When ScAl3C3 in P6_3/mmc, no. 194 (ε_[0001] = +0.5%, uniaxial) is calculated with r2SCAN (remark: without LO-TO splitting), the highest Γ-point phonon frequency is 822 1/cm.

We ran PBE0@PBE on Zn2SSe in R3m, no. 160 and found that its calculated min. direct gap is 3.083 eV.

When ε-iron monosilicide (ε_[001] = +0.8%, uniaxial) is calculated with CHGNet 0.3.0 (machine-learned potential), the minimum optical phonon frequency ω_min at the Γ point (imaginary modes negative) is 45.32 1/cm.

We ran LDA+U on B3 zinc monoxide (-1% isotropic strain within the (111) plane) and found that its ΔE vs. the undeformed cell is 2.200 meV per atom and its mean in-plane stress σ_∥ (positive = tensile) is -2.989 GPa.

We ran WC on MgZnO2 in R3m, no. 160 (+3% isotropic strain within the (0001) plane) and found that its calculated min. direct gap is 1.499 eV. When MgZnO2 (alloy, P63mc) is measured, the band gap is 4.5 eV (film).

When TaVTe8 in P422, no. 89 (+3.6% isotropic strain within the (110) plane) is calculated with SevenNet-l3i5 (machine-learned potential), the volume is 32 Å³ per atom.

When yttrium hexaboride (YB6) in Pm-3m, no. 221 is calculated with r2SCAN (remark: without LO-TO splitting), the highest Γ-point phonon frequency is 1354 1/cm.

When RuBiFe2O6 in R3 is calculated with rSCAN, the magnetization M is 0.1 μB per atom.

When a two-dimensional (2D) nanosheet of SnGeSb4Te8 (+2% uniaxial strain along the shortest lattice vector, other dimensions fixed) is calculated with PET-MAD-S 1.6 (machine-learned potential), the ΔE vs. the undeformed cell is 1.909 meV per atom and the uniaxial stress (tension positive) is 1.321 N/m.

When Sc2InY2N5 in R-3m, no. 166 is calculated with LAK, the orientationally averaged effective hole mass (harmonic average) is 0.456 m_0.

When TiNbN2 in P4/mmm (-1.6% uniaxial strain along [001]) is calculated with SCAN, the volume is 10 Å³ per atom.

We ran LDA on Li2GaVO4 in C2/m, no. 12 and found that its electronic density of states near the Fermi level (within about 0.2 eV) is 0.351 states/eV per atom, its spin polarization near E_F is 99.77 % and its maximum spin magnetic moment on a single atom is 1.763 μ_B.

We ran LDA on BeMnSbCl in Cm, no. 8 (remark: doubtful: it includes the strain energy of another functional's geometry) and found that its formation energy is -0.1 eV per atom.

When NbMoN2 in P-3m1, no. 164 is calculated with PBEsol, the unit-cell parameter a is 2.864 Å, the unit cell dimension c is 5.710 Å, the calculated density is 8.881 g/cc, the mean NN distance is 2.176 Å, the shortest Mo–neighbor distance in the first coordination shell is 2.167 Å and the maximum distance from Mo to its first-shell neighbors is 2.167 Å.

When SbTaSe4 in P-6m2 (-2% biaxial strain in the (0001) plane) is calculated with rev-vdW-DF2, the electronic density of states near the Fermi level (within about 0.2 eV) is 0.653 states/eV per atom, the ΔE vs. the undeformed cell is 9.512 meV per atom and the mean in-plane stress σ_∥ (positive = tensile) is -3.075 GPa.

We ran PBE0@PBE on Ga2PCl in R3m and found that its calculated min. direct gap is 3.104 eV.